Simulation summary

WAs2 [C2/m], +0.5% biaxial strain in the (001) plane
functional: GGA-PBEsol
density of electronic states g(E) within roughly 0.2 eV on either side of the Fermi level: 0.395 states/eV per atom
strain energy per atom: 0.826 meV/atom
average in-plane stress (σ$_{xx}$ + σ$_{yy}$)/2 (tensile > 0): 1.505 GPa

trigonal Zr$_{2}$VC$_{3}$ (zirconium vanadium carbide) [P$\bar{3}$m1]
functional: revTPSS
density of electronic states g(E) within roughly 0.2 eV on either side of the Fermi level: 0.399 states/eV per atom

Nb5Mo3 [P4/mmm]
functional: WC
density of electronic states g(E) within roughly 0.2 eV on either side of the Fermi level: 0.742 states/eV per atom

cubic intermetallic TaCuCo$_{4}$ [F$\bar{4}$3m]
functional: r²SCAN+rVV10
density of electronic states g(E) within roughly 0.2 eV on either side of the Fermi level: 1.024 states/eV per atom
spin polarization near the Fermi level: -57.50 %
maximum spin magnetic moment on a single atom: 1.646 μB

Ta2Sn [P63/mmc]
functional: r²SCAN
density of electronic states g(E) within roughly 0.2 eV on either side of the Fermi level: 0.746 states/eV per atom

tetragonal intermetallic Pd$_{3}$Sn [I4/mmm]
functional: r²SCAN
density of electronic states g(E) within roughly 0.2 eV on either side of the Fermi level: 0.326 states/eV per atom
mean magnitude of the group velocity on the Fermi surface: 8.501 10⁵ m/s
direction-averaged Drude plasma frequency: 6.405 eV
free-carrier plasma energy in the ab plane: 5.702 eV
ħω_p,c: 7.619 eV
product of resistivity and electron mean free path, averaged over directions: 11.00 10⁻¹⁶ Ω m²

tetragonal intermetallic PdSn$_{2}$ [I4/mcm]
functional: HSE06
density of electronic states g(E) within roughly 0.2 eV on either side of the Fermi level: 0.367 states/eV per atom

tetragonal intermetallic LaSc$_{2}$Ga$_{3}$ [P4/mmm], under biaxial strain of +1.6% in the (001) plane, other dimensions fixed
functional: GGA-PBEsol
density of electronic states g(E) within roughly 0.2 eV on either side of the Fermi level: 0.518 states/eV per atom
strain energy per atom: 5.096 meV/atom
average in-plane stress (σ$_{xx}$ + σ$_{yy}$)/2 (tensile > 0): 2.398 GPa

rhombohedral GaInAsSb [R3m]
functional: r²SCAN
density of electronic states g(E) within roughly 0.2 eV on either side of the Fermi level: 0.072 states/eV per atom

orthorhombic intermetallic LaYCu$_{2}$In$_{6}$ [Amm2]
functional: GGA-PBEsol
density of electronic states g(E) within roughly 0.2 eV on either side of the Fermi level: 0.275 states/eV per atom

hcp Ni [P6$_{3}$/mmc]
functional: r²SCAN
density of electronic states g(E) within roughly 0.2 eV on either side of the Fermi level: 1.493 states/eV per atom
mean magnitude of the group velocity on the Fermi surface: 2.616 10⁵ m/s
spin polarization near the Fermi level: -80.24 %
maximum spin magnetic moment on a single atom: 0.729 μB
experiment: Ni (Fm-3m): ordered moment 0.62 μB (for Ni, neutron scattering)

orthorhombic intermetallic Sc$_{2}$AgAl [Cmcm]
functional: HISS
density of electronic states g(E) within roughly 0.2 eV on either side of the Fermi level: 0.484 states/eV per atom

tetragonal HfRu$_{2}$Si$_{2}$ (hafnium ruthenium silicide) [I4/mmm]
functional: HSE12s+SOC
density of electronic states g(E) within roughly 0.2 eV on either side of the Fermi level: 0.243 states/eV per atom

Zr3S2Se2Te2 [P3m1]
functional: r²SCAN+rVV10
density of electronic states g(E) within roughly 0.2 eV on either side of the Fermi level: 0.183 states/eV per atom

rhombohedral intermetallic Ru$_{2}$Pt$_{3}$ [R$\bar{3}$m], ε$_{biax}$ = +2.4% in the (0001) plane
functional: optB86b-vdW
density of electronic states g(E) within roughly 0.2 eV on either side of the Fermi level: 1.183 states/eV per atom

tetragonal intermetallic CaMgBi [I4/mmm]
functional: optB86b-vdW
density of electronic states g(E) within roughly 0.2 eV on either side of the Fermi level: 0.231 states/eV per atom